Computed values

Compound; Symmetry; Theory; Result; experimental value
calcium metaniobate; No. 147; r2SCAN+U; "electronic dielectric constant 4.16; frequency of the lowest Γ-point optical mode 129 cm⁻¹; highest zone-centre vibrational frequency including the LO shift 799 cm⁻¹; static birefringence 2.24; wavenumber of the lowest infrared-active vibration 187 cm⁻¹"; -
Ga2Te; No. 138; r2SCANh; "electronic dielectric constant 11.53; frequency of the lowest Γ-point optical mode 53 cm⁻¹; highest zone-centre vibrational frequency including the LO shift 304 cm⁻¹"; -
PuWO6; No. 148; HSE06, on the structure from r2SCAN+U; electronic dielectric constant 6.68; -
KGaTe2; No. 15; DFT (r2SCAN); electronic dielectric constant 5.72; -
ordered Sb2Se0.75S2.25; No. 2; HSE06+D3; "electronic dielectric constant 12.84; frequency of the lowest Γ-point optical mode 27 cm⁻¹; highest zone-centre vibrational frequency including the LO shift 347 cm⁻¹; in-plane birefringence Δn 0.157"; -
GeO2; C2/c; B3LYP; "electronic dielectric constant 2.88; frequency of the lowest Γ-point optical mode 65 cm⁻¹; highest zone-centre vibrational frequency including the LO shift 1073 cm⁻¹"; GeO2 (P42/mnm): electronic permittivity 4.4 (along c)
ordered Na2.5Li0.5AlF6; No. 146; DFT (r2SCAN); "electronic dielectric constant 1.85; frequency of the lowest Γ-point optical mode 65 cm⁻¹; highest zone-centre vibrational frequency including the LO shift 688 cm⁻¹; mean wavenumber of the polar vibrational modes 103 cm⁻¹"; -
aluminium orthoborate; No. 9; DFT (r2SCAN); "electronic dielectric constant 2.64; frequency of the lowest Γ-point optical mode 201 cm⁻¹; highest zone-centre vibrational frequency including the LO shift 1457 cm⁻¹"; -
Cu2TiO3; No. 59; r2SCAN+U; electronic dielectric constant 7.85; -
CdAlSiAs3; No. 9; HSEsol; "electronic dielectric constant 9.62; frequency of the lowest Γ-point optical mode 51 cm⁻¹; highest zone-centre vibrational frequency including the LO shift 427 cm⁻¹"; -
anatase titanium(IV) oxide; No. 141; r2SCANh; "electronic dielectric constant 5.55; frequency of the lowest Γ-point optical mode 142 cm⁻¹; highest zone-centre vibrational frequency including the LO shift 882 cm⁻¹"; electronic permittivity 6.25 (anatase, at 600 nm)
Li3MgZrNb3W4O24; No. 146; DFT (r2SCAN); "electronic dielectric constant 4.96; frequency of the lowest Γ-point optical mode 50 cm⁻¹; highest zone-centre vibrational frequency including the LO shift 983 cm⁻¹; mean wavenumber of the polar vibrational modes 166 cm⁻¹"; -
CaWO4; Cmcm; r2SCAN0; "electronic dielectric constant 2.97; frequency of the lowest Γ-point optical mode 39 cm⁻¹; highest zone-centre vibrational frequency including the LO shift 1006 cm⁻¹"; CaWO4 (I41/a): electronic permittivity 3.5 (single crystal, along c)
LiSc(OCN)2(OH)2; No. 8; hybrid DFT (HSE06); "electronic dielectric constant 2.51; frequency of the lowest Γ-point optical mode 62 cm⁻¹; highest zone-centre vibrational frequency including the LO shift 3829 cm⁻¹"; -
Ag2AlBO4; I-4; B3LYP; "electronic dielectric constant 3.82; frequency of the lowest Γ-point optical mode 83 cm⁻¹; highest zone-centre vibrational frequency including the LO shift 977 cm⁻¹"; -
caesium perrhenate; No. 36; PBE0; "electronic dielectric constant 2.33; frequency of the lowest Γ-point optical mode -4 cm⁻¹; highest zone-centre vibrational frequency including the LO shift 1032 cm⁻¹"; -
Sc2WO6; No. 150; r2SCANh; "electronic dielectric constant 4.61; frequency of the lowest Γ-point optical mode 68 cm⁻¹; highest zone-centre vibrational frequency including the LO shift 867 cm⁻¹"; -
gallium orthovanadate; No. 13; DFT (r2SCAN); "electronic dielectric constant 3.33; frequency of the lowest Γ-point optical mode 48 cm⁻¹; highest zone-centre vibrational frequency including the LO shift 1014 cm⁻¹"; -
Sr2Hf3O8; No. 12; r2SCAN0; "electronic dielectric constant 3.25; frequency of the lowest Γ-point optical mode 93 cm⁻¹; highest zone-centre vibrational frequency including the LO shift 682 cm⁻¹"; -
Mg3Al2Si6O18; Cccm; DFT (r2SCAN); "electronic dielectric constant 2.34; frequency of the lowest Γ-point optical mode 75 cm⁻¹; highest zone-centre vibrational frequency including the LO shift 1228 cm⁻¹"; -
ZnHfF6; No. 225; PBE0; "electronic dielectric constant 1.99; frequency of the lowest Γ-point optical mode 16 cm⁻¹; highest zone-centre vibrational frequency including the LO shift 670 cm⁻¹"; -
V2W2O11; No. 12; r2SCAN+U; "electronic dielectric constant 5.38; lowest optical phonon frequency 11 cm⁻¹; highest zone-centre vibrational frequency including the LO shift 1068 cm⁻¹; highest principal index of refraction 2.49; largest principal value of Z*(V) 6.84 e"; -
NiAs-type MgTe; P63/mmc; HSEsol; "electronic dielectric constant 7.78; frequency of the lowest Γ-point optical mode 96 cm⁻¹; highest zone-centre vibrational frequency including the LO shift 314 cm⁻¹"; -
Zn8(NH2)8ClF7; No. 1; DFT (r2SCAN); "electronic dielectric constant 2.65; frequency of the lowest Γ-point optical mode 49 cm⁻¹; highest zone-centre vibrational frequency including the LO shift 3533 cm⁻¹; mean wavenumber of the polar vibrational modes 112 cm⁻¹"; -